NaAg$_{2}$MnCl$_{6}$ (sodium silver manganese chloride) in #12 was studied in r²SCAN+U+rVV10, where its enthalpy of formation equals -1.15 eV per atom.

Sr3Fe2O5 in Immm was studied in r2SCAN, where its enthalpy of formation equals -2.39 eV per atom.

FeO (iron oxide) in #15 was studied in HSE06, where its volume equals 10.2 A^3/atom. When FeO (R-3m) is measured, the volume is 10.07 Å³/atom (8 K, diffraction).

Within r2SCAN, LiPt$_{2}$Zn intermetallic in #123 is found to have a mass per unit volume of 14.43 g/cm³, an energy relative to competing phases of 34 meV per atom, a cohesive energy of 4.21 eV per atom and an electronic density of states at the Fermi level N(E$_{F}$) of 0.27 per eV per atom.

Cs$_{2}$HgSn intermetallic in #152 was studied in HSE06, where its calculated band gap E$_{g}$ equals 0.93 eV.

SrOsO4(OH)2 in P1 (start: HSE06) was studied in G0W0@HSE06, where its lowest direct QP gap from one-shot GW starting from HSE06 equals 4.26 eV and its E$_{g}$^dir − E$_{g}$ (HSE06+G0W0) equals 0.03 eV.

Sr$_{2}$La$_{2}$NiAlO$_{8}$ in #65 was studied in r²SCAN+U, where its enthalpy of formation equals -3.08 eV per atom.

Within r2SCAN, ScTiNi$_{2}$ intermetallic in #225 is found to have a volume of 14.4 A^3/atom.

Within r²SCAN+rVV10, tetragonal FeSe is found to have a largest atomic magnetic moment of 3.05 Bohr magnetons, a volume magnetization μ$_{0M}$ of 0.00 T and a magnetic energy difference ΔE = E$_{other}$ − E$_{FM}$ (lowest-energy other order) of -354.3 meV per magnetic atom.

BaMgSb (barium magnesium antimonide) in #129 was studied in r²SCAN+rVV10, where its mass per unit volume equals 4.86 g/cm³, its energy relative to competing phases equals 140 meV per atom, its cohesive energy equals 3.11 eV per atom and its electronic density of states at the Fermi level N(E$_{F}$) equals 0.25 per eV per atom.

Re$_{3}$NCl$_{6}$ in #2 was studied in r²SCAN+rVV10, where its enthalpy of formation equals -0.62 eV per atom.

Within r2SCAN, Ra$_{3}$Ba$_{2}$Zr$_{3}$O$_{11}$ (radium barium zirconium oxide) in #123 is found to have an enthalpy of formation of -3.37 eV per atom.

Within r²SCAN+U, Cr2O3F in Pc is found to have a volume of 10.0 A^3/atom.

Within r²SCAN+U, CaFe2O4 in Pnma is found to have an enthalpy of formation of -2.19 eV per atom. As measured, it has a formation enthalpy of -1476.5 kJ/mol (298 K).

Fe$_{3}$PtH (iron platinum hydride) in #221 was studied in r2SCAN, where its volume equals 10.7 A^3/atom.

Within r2SCAN, Fe3Te in Pmmn is found to have a volume of 17.6 A^3/atom.